DFT results

## 2-MnP4 (P-1)
PBEsol results
volume: 14.2 Å³/atom
observed: volume = 14.61 Å³/atom (diffraction)